| compound | space group | system | method | remark | result | expt. |
|---|---|---|---|---|---|---|
| ordered Ge0.25Si0.75O2 | P2/m | +2% uniaxial deformation along [100] | DFT-PBEsol | - | a-axis length 4.332 angstrom; unit cell dimension b 2.725 angstrom; c-axis length 8.449 angstrom; crystallographic density Dx 4.743 g/cm^3; mean nearest-neighbor separation 1.793 angstrom; shortest center-to-vertex distance in the Si coordination polyhedron 1.772 angstrom | - |
| Pb6S3SeTe2 | C2/m | -0.5% biaxial strain in the (100) plane | DFT-PBE | - | a-axis length 14.64 angstrom; unit cell dimension b 4.380 angstrom; c-axis length 12.40 angstrom; crystallographic density Dx 7.716 g/cm^3; mean nearest-neighbor separation 3.045 angstrom; shortest center-to-vertex distance in the Se coordination polyhedron 3.115 angstrom | - |
| W2MoSi6 | Fmmm | +1.5% uniaxial deformation along [001] | DFT-PBEsol | - | a-axis length 4.519 angstrom; unit cell dimension b 7.802 angstrom; c-axis length 13.79 angstrom; crystallographic density Dx 8.638 g/cm^3; mean nearest-neighbor separation 2.585 angstrom; shortest center-to-vertex distance in the Mo coordination polyhedron 2.601 angstrom | - |
| Au2Pb | Fd-3m | - | DFT-r2SCAN | - | a-axis length 8.047 angstrom; crystallographic density Dx 15.32 g/cm^3; mean nearest-neighbor separation 3.009 angstrom; shortest center-to-vertex distance in the Pb coordination polyhedron 3.336 angstrom; maximum distance from Pb to its first-shell neighbors 3.485 angstrom | a = 7.911 Å (cubic Laves phase, 300 K, powder X-ray diffraction) |
| ScLaBiFeO6 | R3 | -1.5% uniaxial deformation along [0001] | DFT-r2SCAN | not the ground state | a-axis length 5.699 angstrom; c-axis length 13.67 angstrom; crystallographic density Dx 7.060 g/cm^3; mean nearest-neighbor separation 2.086 angstrom; shortest center-to-vertex distance in the Sc coordination polyhedron 2.080 angstrom; maximum distance from Sc to its first-shell neighbors 2.108 angstrom | - |
| PtPdTe2Se2 | Pm | at 1 GPa | DFT-PBE | - | a-axis length 5.019 angstrom; unit cell dimension b 3.946 angstrom; c-axis length 6.841 angstrom; crystallographic density Dx 8.760 g/cm^3; mean nearest-neighbor separation 2.612 angstrom; shortest center-to-vertex distance in the Se coordination polyhedron 2.575 angstrom | - |
| SrBiFeMnO6 | R3 | -1.5% uniaxial deformation along [0001] | DFT-PBE | - | a-axis length 5.579 angstrom; c-axis length 13.31 angstrom; crystallographic density Dx 6.988 g/cm^3; mean nearest-neighbor separation 2.047 angstrom; shortest center-to-vertex distance in the Mn coordination polyhedron 1.917 angstrom; maximum distance from Mn to its first-shell neighbors 1.970 angstrom | - |
| Sc2LaAlO6 | R3 | at 3 GPa | DFT-PBE | - | a-axis length 5.395 angstrom; c-axis length 14.32 angstrom; crystallographic density Dx 4.856 g/cm^3; mean nearest-neighbor separation 2.023 angstrom; shortest center-to-vertex distance in the Al coordination polyhedron 1.955 angstrom; maximum distance from Al to its first-shell neighbors 2.005 angstrom | - |
| Hf3Ti2Ga3 | P63/mcm | (0001) biaxial strain, ε = -0.8% | DFT-PBEsol | - | a-axis length 7.721 angstrom; c-axis length 5.412 angstrom; crystallographic density Dx 9.989 g/cm^3; mean nearest-neighbor separation 2.702 angstrom; shortest center-to-vertex distance in the Hf coordination polyhedron 2.701 angstrom; maximum distance from Hf to its first-shell neighbors 3.286 angstrom | - |
| Cu2CoMnO4 | I-4m2 | (001) biaxial strain, ε = -0.5% | DFT-PBEsol | - | a-axis length 4.038 angstrom; c-axis length 9.160 angstrom; crystallographic density Dx 6.781 g/cm^3; mean nearest-neighbor separation 1.978 angstrom; shortest center-to-vertex distance in the Co coordination polyhedron 1.934 angstrom; maximum distance from Co to its first-shell neighbors 2.043 angstrom | - |
| Mn2AsP2 | P63/mmc | +2.25% biaxial strain in the (11-20) plane | rev-vdW-DF2 | - | a-axis length 3.015 angstrom; c-axis length 17.21 angstrom; crystallographic density Dx 6.163 g/cm^3; mean nearest-neighbor separation 2.304 angstrom; shortest center-to-vertex distance in the As coordination polyhedron 2.479 angstrom; maximum distance from As to its first-shell neighbors 2.512 angstrom | - |
| Co4Pd3Ni | Amm2 | (001) biaxial strain, ε = -2% | DFT-PBEsol | - | a-axis length 2.556 angstrom; unit cell dimension b 14.06 angstrom; c-axis length 5.291 angstrom; crystallographic density Dx 10.72 g/cm^3; mean nearest-neighbor separation 2.474 angstrom; shortest center-to-vertex distance in the Pd coordination polyhedron 2.457 angstrom | - |
| TaNbAsP | Pmm2 | -0.8% uniaxial strain along [010] | DFT-PBEsol | - | a-axis length 3.364 angstrom; unit cell dimension b 3.369 angstrom; c-axis length 11.49 angstrom; crystallographic density Dx 9.687 g/cm^3; mean nearest-neighbor separation 2.539 angstrom; shortest center-to-vertex distance in the P coordination polyhedron 2.513 angstrom | - |
| Sn6PbSi3 | Cm | -1.5% uniaxial deformation along [100] | DFT-r2SCAN | - | a-axis length 22.52 angstrom; unit cell dimension b 4.432 angstrom; c-axis length 6.317 angstrom; crystallographic density Dx 5.484 g/cm^3; mean nearest-neighbor separation 2.586 angstrom; shortest center-to-vertex distance in the Pb coordination polyhedron 2.697 angstrom | - |
| InGaN2 | Cm | -2.25% biaxial strain in the (010) plane | DFT-PBEsol | - | a-axis length 12.09 angstrom; unit cell dimension b 3.412 angstrom; c-axis length 7.828 angstrom; crystallographic density Dx 6.793 g/cm^3; mean nearest-neighbor separation 1.979 angstrom; shortest center-to-vertex distance in the N coordination polyhedron 1.914 angstrom | - |
| CrMoN2 | Pmm2 | - | DFT-PBEsol | - | a-axis length 2.705 angstrom; unit cell dimension b 2.765 angstrom; c-axis length 4.759 angstrom; crystallographic density Dx 8.208 g/cm^3; mean nearest-neighbor separation 2.074 angstrom | - |
| Ag2CuIn | P3m1 | at 5 GPa | DFT-r2SCAN | - | a-axis length 2.944 angstrom; c-axis length 8.857 angstrom; crystallographic density Dx 9.845 g/cm^3; mean nearest-neighbor separation 2.720 angstrom; mean distance d_avg of the 12 nearest atoms from the In site 2.886 angstrom | - |
| Cu2Mn2PAs | P4mm | - | DFT-PBEsol | - | a-axis length 3.487 angstrom; c-axis length 6.235 angstrom; crystallographic density Dx 7.512 g/cm^3; mean nearest-neighbor separation 2.319 angstrom | - |
| LuTaO4 (lutetium tantalate) | P-4m2 | - | DFT-PBE | - | a-axis length 3.570 angstrom; c-axis length 5.397 angstrom; crystallographic density Dx 10.14 g/cm^3; mean nearest-neighbor separation 2.079 angstrom | LuTaO4 (phase not stated): density 9.75 g/cm³ |
| Ta2Mo4CN5 | P3m1 | (0001) biaxial strain, ε = -2% | DFT-PBE | - | a-axis length 2.839 angstrom; c-axis length 17.45 angstrom; crystallographic density Dx 11.28 g/cm^3; mean nearest-neighbor separation 2.176 angstrom; shortest center-to-vertex distance in the Ta coordination polyhedron 2.199 angstrom; maximum distance from Ta to its first-shell neighbors 2.229 angstrom | - |
| Hf6CN3 | Pm | - | DFT-r2SCAN | - | a-axis length 5.577 angstrom; unit cell dimension b 3.221 angstrom; c-axis length 7.998 angstrom; crystallographic density Dx 13.37 g/cm^3; mean nearest-neighbor separation 2.266 angstrom; β (conventional cell) 103.4 deg | - |
| CdZnNbVO7 | P1 | - | DFT-PBE | - | a-axis length 5.364 angstrom; unit cell dimension b 5.429 angstrom; c-axis length 5.907 angstrom; crystallographic density Dx 4.493 g/cm^3; mean nearest-neighbor separation 1.831 angstrom; shortest center-to-vertex distance in the Nb coordination polyhedron 1.855 angstrom | - |
| AlB2N3 | P3m1 | at 3 GPa | rev-vdW-DF2 | - | a-axis length 2.637 angstrom; c-axis length 15.95 angstrom; crystallographic density Dx 3.135 g/cm^3; mean nearest-neighbor separation 1.616 angstrom; shortest center-to-vertex distance in the N coordination polyhedron 1.522 angstrom; maximum distance from N to its first-shell neighbors 1.855 angstrom | - |
| Cs2MnVF8 | P2/c | - | PBE+U | - | a-axis length 7.944 angstrom; unit cell dimension b 6.575 angstrom; c-axis length 11.31 angstrom; β (conventional cell) 134.3 deg | - |